Computed values

1. Ni2AlSb (space group P4mm), +3% biaxial strain in the (100) plane, other dimensions held: MACE-MPA-0 (machine-learned potential) strain-induced change in total energy 16.58 meV/atom, mean in-plane normal stress in the tension-positive convention 5.554 GPa
2. Sr3CrTaO7 (space group I4mm): PBE+U cell parameter a 3.993 Å, c lattice constant 20.94 Å
3. Li8HfO6 (space group R-3), +3.6% biaxial strain in the (0001) plane: HSE06@PBE computed minimum direct band gap 6.842 eV
4. HgZn2S2Se (space group Imm2): PET-MAD-S 1.6 (machine-learned potential) G_VRH 22.81 GPa, VRH Young's modulus 61.17 GPa
5. ordered AlP0.5As0.5 (space group R3m), at 8 GPa: DFT (PBE) electron band mass 0.31 m₀
6. ordered Mg2Ge0.5Si0.5O4 (space group F-43m): DFT (PBEsol) (remark: without LO-TO splitting) highest optical phonon frequency at Γ 779 cm⁻¹
7. PbSn (space group I-4m2): DFT (PBE) cell volume per atom 30.9 A^3/atom
8. TiSiO4 (space group Cmmm), +3% uniaxial strain along [001]: DFT (PBEsol) cell volume per atom 9.2 A^3/atom
9. MgH4O2Cl2 (space group C2/m), +2.25% shear strain between [001] and [010]: DFT (PBE) (remark: without LO-TO splitting) highest optical phonon frequency at Γ 3497 cm⁻¹
10. ordered GaSb0.75P0.25 (space group P-43m): DFT (PBEsol) bulk modulus B 57 GPa
11. InGaAlN3 (space group P3m1), -2.25% biaxial strain in the (0001) plane: DFT-LDA electron band mass 0.14 m₀
12. Zr2TaCo3 (space group Cm): DFT-LDA magnetic moment per atom 0.13 μB per atom
13. rutile cobalt fluoride, -1.6% biaxial strain in the (001) plane: DFT (PBEsol) (remark: doubtful) lowest Γ-point phonon frequency excluding acoustic modes (imaginary reported as negative) 64.70 cm⁻¹
14. TiF2Cl2 (space group Cmmm), -0.5% biaxial strain in the (010) plane: r2SCAN+D3(BJ) strain-induced change in total energy 0.846 meV/atom, mean in-plane normal stress in the tension-positive convention -0.901 GPa
15. CdPb3Cu2O6 (space group P4mm): HSE06 hybrid DFT computed VBM–CBM gap 0.00 eV
16. ZnVCrO4 (space group Imma): r2SCAN meta-GGA largest local magnetic moment (spin contribution) 2.850 Bohr magnetons
17. paraelectric antimony sulfide iodide, +2.4% uniaxial strain along [010]: r2SCAN+D3(BJ) cell parameter a 8.608 Å, lattice parameter b 4.179 Å, c lattice constant 10.13 Å, theoretical density 5.115 g/cm3, mean NN distance 2.684 Å, distance from sulfur to the closest atom in its first coordination shell 2.470 Å [experimental value: SbSI (Pnma): a = 8.533, b = 4.104, c = 10.142 Å (powder, 300 K, synchrotron XRD, on the paper's own axes); unstrained SbSI (Pnma): density 5.33 g/cm³ (308 K, X-ray)]
18. Ti3HfCP3 (space group R3m), -4.5% uniaxial strain along [0001]: PET-OMat-S (machine-learned potential) strain-induced change in total energy 15.72 meV/atom, uniaxial stress (tension positive) -7.158 GPa
19. BiTeF (space group P6_3mc): PBE+D3(BJ) (remark: without LO-TO splitting) highest optical phonon frequency at Γ 213 cm⁻¹
20. Al2GeSiO7 (space group Cm): DFT (PBEsol) cell volume per atom 10.5 A^3/atom
21. In2GaAl3As6 (space group Cm), -1% biaxial strain in the (010) plane: SevenNet-l3i5 (machine-learned potential) cell volume per atom 25.3 A^3/atom
22. Rb2AgSbO4 (space group P2_1/m), on the lattice of Rb2AgAsO4: HSE06@PBE computed minimum direct band gap 2.389 eV
23. Ni2Ge (space group P63/mmc): LAK (remark: doubtful: it includes the strain energy of another functional's geometry) E_f -0.15 eV per atom [experimental value: Ni2Ge (Pnma): formation enthalpy -26.3 kcal/mol (298 K)]
24. Mo7CrN8 (space group Pmm2), -1.2% biaxial strain in the (001) plane: DFT-LDA DOS within ~0.4 eV of EF 0.450 states/eV per atom